HSE06 hybrid DFT gives GeSi2O6 (space group C222) a calculated minimum vertical band gap of 6.642 eV.
DFT (PBEsol) gives γ-cuprous iodide (-0.75% equibiaxial strain in (111)) an orientationally averaged effective hole mass (harmonic average) of 0.390 m_e, a strain energy E_s of 0.897 meV/atom and a direction-averaged in-plane stress σ_ip (positive for tension) of -0.667 GPa. In the lab, unstrained CuI (F-43m) shows a hole mass of 1.4 m_e (from emission band temperature shift, exciton-electron collision emission).
MACE-MPA-0 (machine-learned potential) gives HfNbTi2O8 (space group Cmm2) a G_Hill of 79.70 GPa, an E_Hill of 207.1 GPa, a polycrystalline Poisson's ratio ν (Hill average) of 0.299, a longitudinal acoustic velocity (polycrystalline average) of 6.899 km s⁻¹, a v_t (polycrystal) of 3.694 km s⁻¹ and a Debye characteristic temperature from elastic data of 540.6 K.
DFT (PBE) gives Ni2PI (space group R-3m) a volumetric mass density of 6.902 g cm⁻³, a mean NN distance of 2.440 angstrom, a unit-cell edge length a of 3.660 angstrom, a lattice parameter c of 17.13 angstrom and a Ni-site bond length averaged over the 3 nearest neighbours of 2.289 angstrom.
DFT (PBEsol) predicts that LaSc2S4I (space group P4/mmm) (-3% uniaxial strain along [100]) (remark: doubtful) has a one-third of the trace of the high-frequency dielectric tensor of 6.353 and a n_∞ (orientational average) of 2.521.
MACE-MPA-0+D3(BJ) (machine-learned potential) predicts that CdZnTe2 (space group P3m1) (+1.6% biaxial strain in the (0001) plane, other dimensions held) has a strain energy E_s of 5.130 meV/atom and a direction-averaged in-plane stress σ_ip (positive for tension) of 1.543 GPa.
DFT-LDA gives Nb2CN (space group P4/nmm) (-0.8% [001] uniaxial strain) a calculated energy band gap of 0.00 eV.
DFT (PBE) predicts that Sb2RuFeO6 (space group C2/m) has a volume of 12.8 Å^3/atom.
DFT (PBEsol) predicts that Rb2CaZnF6 (space group P4/mmm) has a G_Hill of 31.43 GPa, an E_Hill of 80.44 GPa, an elastic modulus C11 of 117.0 GPa, an elastic modulus C12 of 29.60 GPa and an elastic modulus C13 of 32.57 GPa.
DFT (PBEsol) gives ordered Sn0.25Si0.25Ge0.5 (space group P63mc) (+0.8% equibiaxial strain in (0001)) a lattice strain Δd/d_0 of the (0001) planes of -0.313 %.
DFT (PBE) predicts that ordered Ga0.5Al0.5N (space group Pmc21) (remark: doubtful: it includes the strain energy of another functional's geometry) has a relative energy vs. Pm ordering of 0.741 meV/atom.
DFT (PBEsol) predicts that tetragonal lead titanium oxide (at p = 2.5 GPa) (remark: without LO-TO splitting) has a top zone-centre optical mode of 612 1/cm. Experimentally, PbTiO3 (tetragonal perovskite, P4mm) at ambient pressure has a highest zone-centre phonon of 626.8 cm⁻¹ (ceramic, 300 K, unpolarised Raman).